We ran rigid-ion Morse (force field) on GeZrO4 in #14 and found that its lowest zone-center optical phonon frequency (negative if imaginary) is 166.2 cm-1.

We ran GFN1-xTB (tight binding) on hexagonal-diamond Ge in P63/mmc (+1.2% biaxial strain in the (10-10) plane) and found that its lowest zone-center optical phonon frequency (negative if imaginary) is 50.93 cm-1.

When Ga2AlSbAs2 in P3m1 is calculated with PET-OMAD-S (machine-learned potential), the lowest zone-center optical phonon frequency (negative if imaginary) is 50.29 cm-1.

We ran PET-MAD-S 1.6 (machine-learned potential) on Li2AgVO4 in #187 and found that its lowest zone-center optical phonon frequency (negative if imaginary) is -139.3 cm-1.

We ran SevenNet-0 (machine-learned potential) on LaLuCO in R3m (-3% uniaxial strain along [0001]) and found that its lowest zone-center optical phonon frequency (negative if imaginary) is 79.04 cm-1.

When In2CH2 in #119 (in the Y2CH2 lattice) is calculated with PET-OMAD-S (machine-learned potential), the lowest zone-center optical phonon frequency (negative if imaginary) is -734.7 cm-1.

We ran PET-OMat-S+D3(BJ) (machine-learned potential) on TiSiC2 in P3m1 and found that its lowest zone-center optical phonon frequency (negative if imaginary) is 54.51 cm-1.

As measured, ZrO2 (Fm-3m) has an electronic permittivity of 4.8 (cubic) and a refractive index of 2.15 (cubic, gemstone cubic zirconia). As measured, ZrO2 (phase not stated) has a size of the birefringence of 0.07. We ran PBE on cubic zirconia and found that its lowest zone-center optical phonon frequency (negative if imaginary) is 219.7 cm-1, its mean clamped-ion dielectric constant is 5.818, its directionally averaged long-wavelength refractive index is 2.412 and its optical anisotropy Δn (ne − no) is 0.000.

When an isolated sheet of Tl2ClI (biaxial in-plane strain ε = +6%) is calculated with PBE, the lowest zone-center optical phonon frequency (negative if imaginary) is -57.05 cm-1.

When InGaN2 in #156 is calculated with LDA, the lowest zone-center optical phonon frequency (negative if imaginary) is 107.7 cm-1.

We ran GFN1-xTB (tight binding) on In2GaAl2P5 in #8 and found that its lowest zone-center optical phonon frequency (negative if imaginary) is 56.26 cm-1.

We ran LDA on tungsten disulfide in #194 (+3% [1-100] uniaxial strain) and found that its lowest zone-center optical phonon frequency (negative if imaginary) is 33.45 cm-1.

Experiment gives unstrained AlAs (F-43m) an electronic permittivity of 8.16. We ran PBE on cubic aluminum arsenide (shear strain of +1.5% between the [001] and [110] directions) and found that its lowest zone-center optical phonon frequency (negative if imaginary) is 344.0 cm-1 and its mean clamped-ion dielectric constant is 9.544.

We ran GFN1-xTB (tight binding) on carbon in #69 (shear strain of +1.5% between the [010] and [001] directions) and found that its lowest zone-center optical phonon frequency (negative if imaginary) is 764.8 cm-1.

When ScTiCN in #160 is calculated with PET-MAD-S 1.6 (machine-learned potential), the lowest zone-center optical phonon frequency (negative if imaginary) is 196.0 cm-1.

When Zr2NbO6 in Immm is calculated with SevenNet-l3i5 (machine-learned potential), the lowest zone-center optical phonon frequency (negative if imaginary) is 55.69 cm-1.

When InGaAsSb in #25 (in the InAlAsSb lattice) is calculated with LDA, the lowest zone-center optical phonon frequency (negative if imaginary) is 47.24 cm-1.

When an isolated sheet of WVS4 (biaxial in-plane strain ε = +2.4%) is calculated with PBE, the lowest zone-center optical phonon frequency (negative if imaginary) is 137.6 cm-1.

When CuScO2 in P63/mmc (on the lattice of CuGaO2) is calculated with MACE-MPA-0 (machine-learned potential), the lowest zone-center optical phonon frequency (negative if imaginary) is 46.74 cm-1.

We ran PBE on Ni2In3 in #164 (ε_biax = +1% in the (0001) plane) and found that its lowest zone-center optical phonon frequency (negative if imaginary) is 101.6 cm-1.

When rhombohedral arsenic (-2.4% [1-100] uniaxial strain) is calculated with PBE+D4, the lowest zone-center optical phonon frequency (negative if imaginary) is 158.2 cm-1.

We ran EAM (force field) on CoNi2Pt in #10 and found that its lowest zone-center optical phonon frequency (negative if imaginary) is 98.35 cm-1.

When cubic sodium sulfide is calculated with PBE, the lowest zone-center optical phonon frequency (negative if imaginary) is 184.3 cm-1.

We ran PBE+D3(BJ) on indium nitride in #216 (ε_biax = -2.4% in the (001) plane) and found that its lowest zone-center optical phonon frequency (negative if imaginary) is 453.4 cm-1.

When A-type lutetium oxide (ε_biax = -1.5% in the (0001) plane) is calculated with PET-OMat-S (machine-learned potential), the lowest zone-center optical phonon frequency (negative if imaginary) is 100.4 cm-1.

We ran LDA on InGaAlAs3 in #156 and found that its lowest zone-center optical phonon frequency (negative if imaginary) is 43.89 cm-1.

When TaNb3P4 in #65 is calculated with PET-OMat-S (machine-learned potential), the lowest zone-center optical phonon frequency (negative if imaginary) is -158.8 cm-1.

We ran r2SCAN+rVV10 on SbVC2 in R3m and found that its lowest zone-center optical phonon frequency (negative if imaginary) is 103.2 cm-1.

We ran MACE-MPA-0 (machine-learned potential) on AuAsZr2O6 in #123 and found that its lowest zone-center optical phonon frequency (negative if imaginary) is -296.1 cm-1.

When NaLiO2 in P63/mmc is calculated with PBEsol, the lowest zone-center optical phonon frequency (negative if imaginary) is 72.04 cm-1.

When SrCaZr2O6 in #121 is calculated with rigid-ion Morse (force field), the lowest zone-center optical phonon frequency (negative if imaginary) is -119.9 cm-1.

We ran PBEsol on α-Zr2N2S ((11-20) biaxial strain, ε∥ = +2.4%, ε⊥ = 0) and found that its lowest zone-center optical phonon frequency (negative if imaginary) is 148.0 cm-1.